{"formula": "MgNiO3(0001)", "sg": "R-3, rhombohedral", "case": "13.5 Å thick film", "xc": "HSE06", "computed E_gap [eV]": 2.8}
{"formula": "F18OsRu2Zn3", "sg": "P3, trigonal", "xc": "LDA", "computed E_gap [eV]": 0.0}
{"formula": "Al2Au5Zn2(001)", "sg": "C2/m, monoclinic", "case": "20.7 Å thick film", "xc": "HSE06", "computed E_gap [eV]": 0.0}
{"formula": "PtRh2V3", "sg": "P4/mmm, tetragonal", "xc": "optB88-vdW", "computed E_gap [eV]": 0.0}
{"formula": "ordered Sn0.5GeSi0.5C", "sg": "P1, triclinic", "xc": "PBEsol", "computed E_gap [eV]": 0.0}
{"formula": "In5Sc4Ti(110)", "sg": "P4/mmm, tetragonal", "case": "8.8 Å thick film", "xc": "HISS", "computed E_gap [eV]": 0.0}
{"formula": "Fe4NiPd2Pt2", "case": "(100)-oriented film, thickness: approx. 11 Å, indexing: ordered cell, substitution: Co for outermost Pd", "xc": "HSE06", "computed E_gap [eV]": 0.0}
{"formula": "Sn2Te5", "sg": "C2/m", "case": "(100) surface, 17.5 Å film", "xc": "optB86b-vdW", "computed E_gap [eV]": 0.8}
{"formula": "AuCuPd6Sn4", "sg": "P-3m1, trigonal", "xc": "HSEsol", "computed E_gap [eV]": 0.0}
{"formula": "C2PSiZr4(11-20)", "sg": "P-6m2, hexagonal", "case": "6.7 Å thick film", "xc": "HSE12", "computed E_gap [eV]": 0.0}
{"formula": "Ag2HgS2SnTe2", "sg": "Fmm2, orthorhombic", "xc": "vdW-DF-cx", "computed E_gap [eV]": 0.0}
{"formula": "MgY2S3", "sg": "I4/mmm", "xc": "HSE06", "computed E_gap [eV]": 0.0}
{"formula": "BaO4", "sg": "C2/c", "xc": "HSE06", "computed E_gap [eV]": 0.0}
{"formula": "PdCu2Sn2", "sg": "P-6m2", "xc": "HSE06", "computed E_gap [eV]": 0.0}
{"formula": "MgZn2-type Ru2Y(10-10)", "case": "9.0 Å thick film", "xc": "HSE06", "computed E_gap [eV]": 0.0, "lab value": "bulk Ru2Y (C14, P63/mmc): band gap = 0 eV (a metal, no gap)"}
{"formula": "Ag6Mg5Y", "sg": "P2/m, monoclinic", "xc": "HSE06", "computed E_gap [eV]": 0.0}
{"formula": "AgMnO2(100)", "sg": "C2/m, monoclinic", "case": "10.7 Å thick film", "xc": "HSE06", "remark": "not the ground state", "computed E_gap [eV]": 2.1, "lab value": "bulk AgMnO2 (C2/m): band gap = 1.43 eV (powder, indirect optical transition)"}
{"formula": "NbNiRh(010)", "sg": "Amm2, orthorhombic", "case": "7.2 Å thick film", "xc": "HSEsol", "computed E_gap [eV]": 0.0}
{"formula": "Au3InSc4(11-20)", "sg": "R-3m, rhombohedral", "case": "9.6 Å thick film", "xc": "r2SCAN+SOC", "computed E_gap [eV]": 0.0}
{"formula": "Mo3Nb2W6(110)", "sg": "C2/m, monoclinic", "case": "8.8 Å thick film", "xc": "HSE06", "computed E_gap [eV]": 0.0}
{"formula": "PdNiSn2", "sg": "P-3m1", "case": "(10-10) surface, 13.9 Å film", "xc": "PBEsol", "computed E_gap [eV]": 0.0}
{"formula": "CaAuZn3", "case": "(100) film, about 8 Å thick", "xc": "PBEsol", "computed E_gap [eV]": 0.0}
{"formula": "B2CRh2Y(100)", "sg": "I4/mmm, tetragonal", "case": "9.4 Å thick film", "xc": "LDA", "computed E_gap [eV]": 0.0}
{"formula": "VWSn", "sg": "I4/mmm", "xc": "r2SCAN+SOC", "computed E_gap [eV]": 0.0}
{"formula": "RhTi2(110)", "sg": "I4/mmm, tetragonal", "case": "4.3 Å thick film", "xc": "HISS", "computed E_gap [eV]": 0.0, "lab value": "bulk RhTi2 (phase not stated): band gap = 0 eV (a metal, no gap)"}
{"formula": "Ca2MgS3", "sg": "Immm", "xc": "GW (G0W0 from PBEsol)", "computed E_gap [eV]": 4.1}
{"formula": "La2CuPd5Ni4", "sg": "Cmmm", "xc": "r2SCAN", "computed E_gap [eV]": 0.0}
{"formula": "Al3NiPt", "sg": "P3m1", "xc": "PBEsol+DMFT", "computed E_gap [eV]": 0.0}
{"formula": "ordered Sc0.5Al0.5N(11-20)", "sg": "P3m1, trigonal", "case": "8.3 Å thick film", "xc": "HSE06", "computed E_gap [eV]": 3.3}
{"formula": "TiTa2", "sg": "I4/mmm", "xc": "TASK", "computed E_gap [eV]": 0.0}
{"formula": "TeZn", "sg": "R-3m, rhombohedral", "case": "2D sheet, 3L", "xc": "HISS", "computed E_gap [eV]": 2.1, "lab value": "bulk TeZn (sphalerite, F-43m): band gap = 2.2 eV"}
{"formula": "MgNiSi(110)", "sg": "Pnma, orthorhombic", "case": "10.1 Å thick film", "xc": "HSE06", "computed E_gap [eV]": 0.0}